- CaCuMgSi2 [I-4m2]: TPSS V/N 18.5 Å³ per atom
- ordered Rb0.5K0.5HCl2 [I422]: PBEsol S-wave velocity of the polycrystalline material 1.816 km s⁻¹, Debye temperature derived from elastic moduli 207.7 K
- ordered KLiCdSe1.5S0.5 [C2]: r2SCAN hole conductivity effective mass (directional harmonic mean) 0.665 m_e
- RuCuGa2 [P4/mmm], on the lattice of RuIrGa2: PBEsol (remark: doubtful) average vF 5.442 10⁵ m/s
- LiO8 [F222]: SevenNet-l3i5 (machine-learned potential) V/N 9.9 Å³ per atom
- CuAlBr4 [I-4]: AM05 calculated band-gap energy 2.45 eV; vs expt.: CuAlBr4 (P-42c): optical gap 4.39 eV (powder, diffuse reflectance onset)
- CaPbTe2 [R-3m]: MS1 V/N 34.1 Å³ per atom
- SrZnGa [P63/mmc]: HSE06 (remark: doubtful: it relaxed to a cell whose proportions differ from the given one's by over 8%) compression modulus 38 GPa
- PdAgC2 [R-3m]: MACE-MPA-0 (machine-learned potential) (remark: doubtful: it relaxed to a cell whose proportions differ from the given one's by over 8%; without LO-TO splitting) highest Γ-point phonon frequency 523 cm^-1
- YSH [P63/mmc], on the lattice of YSeH: WC calculated Eg^dir 2.063 eV
- K2CdSiTe4 [I-42m], +1.2% shear strain between [110] and [001]: r2SCAN calculated band-gap energy 1.43 eV
- HfCu3Se2S2 [Cmm2]: r2SCAN+SOC formation energy per atom -0.68 eV/atom